Computed values

formula & symmetry & case & theory & volume [Å³/atom] & experiment \\
\hline
AlIrAgCu & P3m1, no. 156 & - & PET-MAD-S 1.6 (machine-learned potential) & 14.4 & - \\
CaC2 & I4/mmm & at 15 GPa & SCAN & 13.4 & CaC2 (P-1) at ambient pressure: volume 16.32 Å³/atom (diffraction) \\
hcp Cd & P63/mmc, no. 194 & - & PBEsol & 20.9 & volume 21.59 Å³/atom (diffraction) \\
antifluorite Be2C & - & at a pressure of 5 GPa & RPBE & 6.8 & Be2C (Fm-3m) at ambient pressure: volume 6.77 Å³/atom (diffraction) \\